First-principles data

kesterite Ag2ZnSnTe4
functional: SevenNet-0 (machine-learned potential)
mean atomic volume: 33.2 Å³ per atom

AgGaTe2 (Ama2)
functional: PBE+D3
calculated band-gap energy: 0.00 eV
measured: AgGaTe2 (chalcopyrite, I-42d): band gap 1.32 eV (298 K, direct)

RuCoNiSi6 (P3m1), at 10 GPa
functional: SevenNet-0 (machine-learned potential)
mean atomic volume: 13.1 Å³ per atom

NaBiS2 (R-3m)
functional: DFT (PBEsol)
remark: without LO-TO splitting
highest optical phonon frequency at Γ: 253 cm-1

NiAs-type NbS (P63/mmc)
functional: PET-OMat-S (machine-learned potential)
mean atomic volume: 16.1 Å³ per atom
measured: volume 15.42 Å³/atom (diffraction)

SbNbO4 (Pnna)
functional: TPSS
remark: doubtful: it includes the strain energy of another functional's geometry
formation energy per atom: -2.17 eV atom⁻¹

hexagonal La2O3 (P-3m1), -1.5% biaxial strain in the (0001) plane
functional: DFT (PBEsol)
static εr: 24.5
measured: unstrained La2O3 (P-3m1): static permittivity 30 (approximate)

NiAgIn2 (P2/m)
functional: DFT-LDA
mean atomic volume: 18.8 Å³ per atom

GaAl2P2As (Imm2)
functional: CHGNet 0.3.0+D3(BJ) (machine-learned potential)
remark: without LO-TO splitting
highest optical phonon frequency at Γ: 364 cm-1

Ga4Te3S (P3m1), -1% biaxial strain in the (0001) plane
functional: PBE0@PBE
calculated minimum direct energy gap: 1.443 eV

LiNiO2 (C2/m), +1.5% biaxial strain in the (100) plane
functional: DFT (PBEsol)
mean atomic volume: 8.4 Å³ per atom

zinc-blende InP (F-43m), +2% biaxial strain in the (001) plane
functional: DFT (PBE)
remark: doubtful: the gap is so narrow that the bands may be inverted
directional harmonic mean hole mass ⟨1/mh*⟩⁻¹: 0.056 m_e
measured: unstrained InP (F-43m): hole mass 0.64 m_e (weighted average)

NbSiC2 (P63mc)
functional: SevenNet-0 (machine-learned potential)
mean atomic volume: 12.3 Å³ per atom

Li7Au2N3 (R-3m)
functional: MACE-MPA-0+D3(BJ) (machine-learned potential)
remark: without LO-TO splitting
highest optical phonon frequency at Γ: 772 cm-1

MgZnAl4O8 (Cm), -0.75% biaxial strain in the (001) plane
functional: PBE+D3
remark: doubtful
directional harmonic mean hole mass ⟨1/mh*⟩⁻¹: 3.230 m_e

InAlPBi (Pmm2)
functional: DFT (PBE)
mean atomic volume: 29.3 Å³ per atom

SnSiO4 (P2)
functional: DFT (PBEsol)
electron band mass: 0.48 m_e

BAlN2 (P-4m2)
functional: DFT (PBEsol)
electron band mass: 0.42 m_e

cubic double perovskite Ba2YNbO6, +2% biaxial strain in the (111) plane
functional: LAK
remark: doubtful: the result may have an error that comes from the set-up or the analysis
directional harmonic mean hole mass ⟨1/mh*⟩⁻¹: 1.570 m_e

NbRu3O8 (Cmmm), -1% biaxial strain in the (100) plane
functional: SevenNet-l3i5 (machine-learned potential)
mean atomic volume: 11.0 Å³ per atom

Ag2MgC2O6 (R-3), on the lattice of Na2MgC2O6
functional: DFT (PBEsol)
lowest optical-branch frequency at the BZ center (negative for an imaginary mode): 71.10 cm-1
average electronic part of the relative permittivity: 3.788
isotropically averaged refractive index n(λ → ∞): 1.946

Mg4CuSe5 (I4/mmm), +1.5% biaxial strain in the (001) plane
functional: DFT (PBEsol)
mean atomic volume: 19.8 Å³ per atom

AlSc2Ga3N6 (P3m1), -1% uniaxial strain along [0001]
functional: MACE-MPA-0 (machine-learned potential)
mean atomic volume: 10.1 Å³ per atom

HgZnS2 (P3m1)
functional: HSE06@PBE
calculated band-gap energy: 1.45 eV

Fe3In (Pm-3m)
functional: DFT (PBE)
formation energy per atom: 0.16 eV atom⁻¹

BaPdCdGa2 (P4/nmm)
functional: MACE-MPA-0 (machine-learned potential)
remark: without LO-TO splitting
highest optical phonon frequency at Γ: 159 cm-1

LaFeO3 (Pm-3m)
functional: DFT (PBE)
magnetic moment per atom: 0.56 Bohr magnetons per atom
measured: LaFeO3 (orthorhombic perovskite, Pnma): saturation moment per atom 0.0088 μB (single crystal, in a saturating field, weak ferromagnetic moment of canted antiferromagnet)

zinc-blende InBi
functional: DFT (PBEsol)
N(EF): 0.090 states/eV per atom

In2Si2O7 (C2/m), +2% biaxial strain in the (001) plane
functional: DFT (PBE)
mean atomic volume: 12.7 Å³ per atom
measured: unstrained In2Si2O7 (C2/m): volume 11.89 Å³/atom (300 K, diffraction)

SnSi5C6 (P3m1)
functional: PBE+D3
directional harmonic mean hole mass ⟨1/mh*⟩⁻¹: 0.618 m_e

AgPtCrF6 (P31c)
functional: r2SCAN meta-GGA
max. atomic spin moment ms: 2.900 μB

VNbCN (P3m1)
functional: PET-OMat-S (machine-learned potential)
mean atomic volume: 10.0 Å³ per atom